Crystal & Space group & System & Theory & Remark & Result & measured \\
\hline
tetragonal TaNb2SbO10 & P4mm & - & DFT (PBE) & - & effective mass of electrons 0.38 m_0 & - \\
trigonal ScMn2Sb2 & P-3m1 & - & DFT (PBE) & - & DOS within ~0.2 eV of E_F 0.704 states/eV per atom; largest atomic spin magnetic moment 3.953 μ_B & - \\
trigonal Nb3CP2 & P-3m1 & - & MACE-MPA-0 (machine-learned potential) & - & single-crystal elastic constant C44 67.00 GPa; ν_VRH 0.319; polycrystalline P-wave velocity 6.429 km/s; aggregate shear-wave velocity V_S 3.315 km/s; Debye temperature Θ_D from the average sound velocity 453.6 K & - \\
tetragonal Sn2CGe & P-4m2 & under an applied pressure of 6 GPa & DFT-LDA & - & volume per atom 19 Å^3/atom & - \\
trigonal HfZr2CN2 & P3m1 & - & DFT (PBE) & - & lowest zone-centre optic mode frequency (negative when imaginary) 119.2 cm-1 & - \\
rhombohedral Zr2Rh4AlSb & R-3m & - & TPSS & - & DOS within ~0.2 eV of E_F 0.408 states/eV per atom & - \\
27R-SiC & R3m & - & DFT (PBEsol) & - & cell parameter a 3.080 Å; unit-cell parameter c 68.04 Å; density 3.216 g/cm³; avg. NN distance r_NN 1.886 Å; shortest center-to-vertex distance in the Si coordination polyhedron 1.885 Å; d_max from Si to its first coordination shell 1.895 Å & a = 3.08, c = 68 Å (27R), density 3.21 g/cm³ (27R) \\
beta-trilithium antimonide & - & - & DFT (PBE) & - & volume per atom 18 Å^3/atom & volume 17.64 Å³/atom (diffraction) \\
monoclinic ordered Ga0.75Al0.25N & Pm & -2% (001) biaxial strain & RPBE & - & calculated energy band gap 2.5 eV & Ga0.75Al0.25N (alloy, P63mc): band gap 3.95 eV (film, 106 nm, 300 K, spectroscopic ellipsometry) \\
Zr4PtZn & C2/m & +2% biaxial strain in the (001) plane & DFT (PBEsol) & - & d_max from Zn to its first coordination shell 2.912 Å; lattice strain Δd/d_0 of the (001) planes -1.784 % & - \\
cubic FePtNi2 & F-43m & - & DFT (PBE) & doubtful: a missing or small moment may come from starting with too little spin, or none & DOS within ~0.2 eV of E_F 2.489 states/eV per atom; mean Fermi speed 1.492 10⁵ m/s & - \\
rhombohedral GaAlO3 & R32 & in the unit cell of InAlO3 & r2SCAN meta-GGA & - & effective mass of electrons 0.27 m_0 & - \\
CrF2 & P21/c & +2.4% biaxial strain in the (100) plane, other dimensions held & PBE+D3(BJ) & - & calculated energy band gap 0.8 eV & - \\
tetragonal zirconium orthogermanate & I-4m2 & - & HSE06@PBE & - & calculated energy band gap 4.6 eV & - \\
orthorhombic W2TeO9 & Cmmm & uniaxial strain ε = -3.6% along [100] & DFT (PBE) & - & tension-positive uniaxial stress -13.28 GPa & - \\
BiSbI6 & - & sheet, +2% uniaxial strain along a shortest lattice vector & PET-OMat-S (machine-learned potential) & - & strain energy E_s 0.786 meV/atom; in-plane uniaxial stress (+ tensile, − compressive) 0.188 N/m & - \\
trigonal AuNiSn2 & P3m1 & - & DFT (PBEsol) & - & DOS within ~0.4 eV of E_F 0.418 states/eV per atom & - \\
tetragonal MnFeCo3Ni3 & P-4m2 & - & MEAM (force field) & - & single-crystal elastic constant C44 92.19 GPa; ν_VRH 0.318; polycrystalline P-wave velocity 5.868 km/s; aggregate shear-wave velocity V_S 3.035 km/s; Debye temperature Θ_D from the average sound velocity 451.3 K & - \\
tetragonal La2MnN2Cl2 & I4/mmm & - & DFT (PBEsol) & - & density 5.914 g/cm³; avg. NN distance r_NN 2.418 Å; cell parameter a 3.924 Å; unit-cell parameter c 15.74 Å; average distance from the La site to its 4 nearest neighbors 2.536 Å & - \\
MnFe2PtNi8 & P4mm & - & DFT (PBE) & - & total magnetic moment per atom 1.2 μB per atom & - \\
rhombohedral LaAlH6 & R-3m & - & DFT-LDA & - & lowest zone-centre optic mode frequency (negative when imaginary) -235.6 cm-1 & - \\
cubic Mo6PtAl & Pm-3 & -1.6% (110) biaxial strain & EAM (force field) & - & volume per atom 16 Å^3/atom & - \\
Zn5S3Te2 & I4/mmm & - & DFT-LDA & - & volume per atom 19 Å^3/atom & - \\
monoclinic ScTaCl8 & P2 & sheared by +2.25% between the [010] and [100] axes & PBE+D3(BJ) & doubtful & reciprocal of the direction-averaged inverse hole effective mass 2.163 m_0 & - \\
TiVC2 & R-3m & -3% biaxial strain in the (11-20) plane & GFN1-xTB (tight binding) & - & strain energy E_s 22.56 meV/atom; direction-averaged in-plane stress σ_ip (positive for tension) -13.62 GPa & - \\
awaruite (Ni3Fe) & - & - & DFT (PBE) & - & total magnetic moment per atom 1.2 μB per atom & saturation moment per atom 1.2 μB (Cu3Au type, ordered, approximate) \\
trigonal lanthanum aluminium oxide & P3m1 & - & MACE-MPA-0+D3(BJ) (machine-learned potential) & - & volume per atom 13 Å^3/atom & LaAlO3 (Pm-3m): volume 11.11 Å³/atom (diffraction) \\
orthorhombic ordered Cd0.5Zn0.5F2 & Cmmm & uniaxial strain ε = -3% along [100] & AM05 & - & strain energy E_s 4.242 meV/atom; tension-positive uniaxial stress -3.393 GPa & - \\
monoclinic Pb5Ge3O8 & Cm & -3% (010) biaxial strain & rev-vdW-DF2 & - & cell parameter a 4.841 Å; unit-cell parameter b 4.931 Å; unit-cell parameter c 22.62 Å; density 8.498 g/cm³; avg. NN distance r_NN 2.107 Å; shortest center-to-vertex distance in the Ge coordination polyhedron 1.891 Å & - \\
orthorhombic Ca3Mn2O7 & Cmcm & ε = -3.6% along [001], all other strain components zero & DFT (PBE) & - & reciprocal of the direction-averaged inverse hole effective mass 2.224 m_0; largest atomic spin magnetic moment 2.360 μ_B; strain energy E_s 12.88 meV/atom; tension-positive uniaxial stress -10.40 GPa & - \\
PTeAsSe2 & - & sheet, +1.5% uniaxial strain in its plane, at right angles to a shortest lattice vector & DFT (PBE) & - & strain energy E_s 0.347 meV/atom; in-plane uniaxial stress (+ tensile, − compressive) 0.233 N/m & - \\
hexagonal Pt2Ga & P-62m & - & WC & - & calculated energy band gap 0.0 eV & - \\